{"formula": "MgTa2O6", "sg": "P42/mnm", "lab value": "refractive index 2.07 (in the basal plane, direct focusing in a polarizing microscope)", "xc": "an independent-particle absorption spectrum (r²SCAN, shifted to HSE06's gap)", "calculated energy of the absorption threshold above the fundamental gap [eV]": 0.58, "birefringence at 589 nm": 0.091, "refractive index at a wavelength of 589 nm": 2.15}